DFT results

Formula; Symmetry; Case; expt.; Functional; Remark; Result
PdTi3Ge2Si2; Pm; -; -; rev-vdW-DF2; -; density of states N(E) averaged over approximately E_F ± 0.2 eV 0.700 states/eV per atom
Co₂RhIr; Cm, monoclinic; ε_[010] = +1%, uniaxial; -; optB86b-vdW; -; "density of states N(E) averaged over approximately E_F ± 0.2 eV 1.452 states/eV per atom; mean Fermi velocity ⟨v_F⟩ 3.087 10⁵ m/s; degree of spin polarisation around E_F -6.50 %; highest spin magnetic moment among all atomic sites 1.110 μB"
ZnMn; Pm3̄m, cubic; -1% equibiaxial strain in (110); unstrained Mn0.50Zn0.50 (alloy, β1, CsCl type, Pm-3m): ordered moment = 3.4 μB (for Mn, canted, total Mn moment, neutron diffraction); DFT (PBEsol); -; "density of states N(E) averaged over approximately E_F ± 0.2 eV 0.513 states/eV per atom; mean Fermi velocity ⟨v_F⟩ 2.820 10⁵ m/s; degree of spin polarisation around E_F -56.35 %; highest spin magnetic moment among all atomic sites 2.763 μB; strain energy E_s 2.558 meV/atom; mean in-plane normal stress in the tension-positive convention -3.201 GPa"
NiCoFe; P2/m, monoclinic; -; -; DFT (LDA); -; "density of states N(E) averaged over approximately E_F ± 0.2 eV 0.902 states/eV per atom; degree of spin polarisation around E_F -58.39 %; highest spin magnetic moment among all atomic sites 2.540 μB"
Ti₂Y₂O₃S₃; P4̄m2, tetragonal; P = 7.5 GPa; -; DFT (LDA); -; "density of states N(E) averaged over approximately E_F ± 0.2 eV 0.615 states/eV per atom; highest spin magnetic moment among all atomic sites 0.000 μB"
ZrPdCo2Si4; Pm; at 8 GPa; -; DFT (PBE); -; density of states N(E) averaged over approximately E_F ± 0.2 eV 0.407 states/eV per atom
Co4HfZrSi4; C2/m; -; -; WC; -; density of states N(E) averaged over approximately E_F ± 0.2 eV 0.539 states/eV per atom
NiPt₃GeSi₃; Pm, monoclinic; P = 5 GPa; -; DFT (r2SCAN); -; density of states N(E) averaged over approximately E_F ± 0.2 eV 0.259 states/eV per atom
Hf4CN3; Pm-3m; -; -; DFT (PBE); -; density of states N(E) averaged over approximately E_F ± 0.2 eV 0.256 states/eV per atom
CdMgSi; I4̄m2, tetragonal; -; -; DFT (PBE); -; "density of states N(E) averaged over approximately E_F ± 0.2 eV 0.473 states/eV per atom; mean Fermi velocity ⟨v_F⟩ 6.990 10⁵ m/s"
FeCo; Cmmm, orthorhombic; ε_[001] = +1%, uniaxial; unstrained Fe0.5Co0.5 (B2, Pm-3m): ordered moment = 3 μB (for Fe, ordered alloy, approximate value, polarised neutron diffraction); DFT (PBE); -; "density of states N(E) averaged over approximately E_F ± 0.2 eV 0.862 states/eV per atom; mean Fermi velocity ⟨v_F⟩ 3.597 10⁵ m/s; degree of spin polarisation around E_F -61.06 %; highest spin magnetic moment among all atomic sites 2.530 μB"
Al₂Nb; P6/mmm, hexagonal; -; -; DFT (PBE); -; "density of states N(E) averaged over approximately E_F ± 0.2 eV 0.585 states/eV per atom; mean Fermi velocity ⟨v_F⟩ 4.217 10⁵ m/s"
CoZrP2; P4/nmm; -; -; DFT (PBE); -; density of states N(E) averaged over approximately E_F ± 0.2 eV 0.641 states/eV per atom
δ-Ga₃Ni₅; -; ε_[100] = +2%, uniaxial; -; DFT (PBE); -; "density of states N(E) averaged over approximately E_F ± 0.2 eV 0.472 states/eV per atom; strain energy E_s 1.202 meV/atom; longitudinal stress in uniaxial tension (+) or compression (−) 1.890 GPa"
ordered Ge₀.₅Si₀.₅Sb; R3m, rhombohedral; -; -; PBE+D3(BJ); doubtful; density of states N(E) averaged over approximately E_F ± 0.2 eV 0.091 states/eV per atom
beta-iron monoboride; Pnma, orthorhombic; -2.25% equibiaxial strain in (001); unstrained FeB (Pnma): ordered moment = 1.1 μB (for Fe, 4 K, magnetisation); DFT (PBEsol); -; "density of states N(E) averaged over approximately E_F ± 0.2 eV 0.794 states/eV per atom; degree of spin polarisation around E_F -73.68 %; highest spin magnetic moment among all atomic sites 1.206 μB"
manganese silicide; P6₃/mmc, hexagonal; input structure: wurtzite (B4); MnSi (cubic B20, P213): ordered moment = 0.4 μB (for Mn, 0 K); DFT (PBEsol); -; "density of states N(E) averaged over approximately E_F ± 0.2 eV 0.958 states/eV per atom; mean Fermi velocity ⟨v_F⟩ 3.018 10⁵ m/s; degree of spin polarisation around E_F -15.27 %; highest spin magnetic moment among all atomic sites 2.098 μB; ΔE (vs. P213 phase) 860.0 meV/atom"
C15 V₂Zr; -; +2.4% equibiaxial strain in (001); -; AM05; -; "density of states N(E) averaged over approximately E_F ± 0.2 eV 2.010 states/eV per atom; strain energy E_s 5.982 meV/atom; mean in-plane normal stress in the tension-positive convention 2.227 GPa"
AlSbP₂Br₂; P2/m, monoclinic; P = 4 GPa; -; PBEsol+D3(BJ); -; density of states N(E) averaged over approximately E_F ± 0.2 eV 0.232 states/eV per atom
calcium monosilicide; P6₃/mmc, hexagonal; -; -; TPSS; -; "density of states N(E) averaged over approximately E_F ± 0.2 eV 0.346 states/eV per atom; mean Fermi velocity ⟨v_F⟩ 9.453 10⁵ m/s"
Nb₂CN; P4/mmm, tetragonal; shear strain of +4.5% between the [001] and [110] directions; -; r2SCAN+rVV10; doubtful: the differences between the cells may be largely numerical noise or rounding; density of states N(E) averaged over approximately E_F ± 0.2 eV 0.433 states/eV per atom
SnTaS₄; -; two-dimensional crystal, with the lattice vectors of TaSnSe₄; -; DFT (PBE); -; density of states N(E) averaged over approximately E_F ± 0.2 eV 0.270 states/eV per atom
ZrTiSi2; Pmc21; +0.5% uniaxial strain along [001]; -; DFT (PBEsol); -; "density of states N(E) averaged over approximately E_F ± 0.2 eV 0.295 states/eV per atom; strain energy E_s 0.202 meV/atom; longitudinal stress in uniaxial tension (+) or compression (−) 0.870 GPa"
Al₂CuAgNi₂; Amm2, orthorhombic; +1.2% equibiaxial strain in (001); -; DFT (PBE); -; density of states N(E) averaged over approximately E_F ± 0.2 eV 0.386 states/eV per atom